LiNaPb2Cl6 (space group R3); MS1 (remark: doubtful: it includes the strain energy of another functional's geometry); formation energy -1.45 eV per atom
CaPbSn2O6 (space group Fm-3m); GGA-PBEsol; volume 13.2 Å³ per atom
SC16 gallium(III) arsenide (space group Pa-3), ε_[110] = -1%, uniaxial; MACE-MPA-0 (machine-learned potential); energy relative to the unstrained cell 0.554 meV/atom; uniaxial stress, positive in tension -0.799 GPa
Hf3Mn2Pd (space group P4/mmm), +2% biaxial strain in the (110) plane, other dimensions held; r²SCAN; density of states within about 0.2 eV of the Fermi level 0.424 states/eV per atom; mean in-plane stress, positive in tension 7.190 GPa
Ag2Ga2STe3 (space group P1), ordering with P1 symmetry, 58% of pairs unlike; PET-OMAD-S (machine-learned potential); shear modulus (Hill average) 15.25 GPa; Young's modulus (Hill average) 41.26 GPa; highest zone-centre vibration of the computed cell 313.2 cm⁻¹; energy relative to the C2 order 44.41 meV/atom; Poisson's ratio (Hill average) 0.353; longitudinal speed of sound in a polycrystal 3.409 km/s
fcc gallium; r2SCAN+D3(BJ); volume 17.3 Å³ per atom; vs lab value: Ga (Cmcm): volume = 18.68 Å³/atom (257 K, diffraction)
HfCuSn (space group P63/mmc); PET-OMat-S (machine-learned potential); lowest optical phonon at the zone centre (negative if imaginary) -89.93 cm⁻¹
Ba4Hf3RuO12 (space group P4/mmm); GGA-PBEsol; density of states within about 0.4 eV of the Fermi level 0.190 states/eV per atom; spin polarisation near the Fermi level -4.38 %; largest spin moment on one atom 0.950 μB
ZrW2Se4Te2 (space group P3m1); HSE; density of states within about 0.2 eV of the Fermi level 0.351 states/eV per atom
TaSe5 (space group Cmcm); HSE06+D3(BJ); calculated band gap 0.00 eV
Sc4TiMnNi6 (space group P-3m1); r²SCAN; magnetic moment 0.29 μB per atom
Ag2HgSnSTe3 (space group Cm), (010) in-plane biaxial strain of -0.8%; HSE; calculated smallest direct gap 0.452 eV
C7H10NO5P (space group P-1); HSE06+D3(BJ); volume 9.1 Å³ per atom; vs lab value: volume = 9.23 Å³/atom (100 K, diffraction)
ScHfTaO6 (space group P-31c); LDA+U; calculated band gap 3.35 eV
BaAgGa3 (space group I4mm), sheared by +1.12% between the [001] and [100] axes; PET-OMat-S (machine-learned potential); energy relative to the unstrained cell 0.296 meV/atom; shear stress 0.323 GPa
Sc2MoO6 (space group I-42m); HSE06+BSE; binding energy of the lowest direct exciton 1.259 eV; energy of the lowest bright exciton 4.155 eV; refractive index at 589 nm with excitons 2.193